Measurements on unstrained SiC (24-layer polytype, R3m) find a volume of 10.37 Å³/atom (diffraction). We ran r²SCAN+D3(BJ) on 21H-silicon carbide (space group P3m1, no. 156) (-3% biaxial strain in the (0001) plane) and found that its average volume per atom is 9.7 Å³ per atom.

We ran HSE06+D3 on C2Cl4N3P (space group Cmcm) (at 0.5 GPa) and found that its average volume per atom is 19.5 Å³ per atom.

We ran PBEsol on monoclinic Pb5SnSeTe5 (space group Pm, no. 6) and found that its average volume per atom is 32.2 Å³ per atom.

We ran r²SCAN on monoclinic Hg5S3Se2 (space group Cm, no. 8) and found that its average volume per atom is 27.5 Å³ per atom.